C6H12N2NiO6 (P21): calculated and measured properties

Volume. Experiment gives 8.67 Å³/atom (293 K, diffraction). Calculations give 8.27 Å³/atom with r²SCAN+U+rVV10.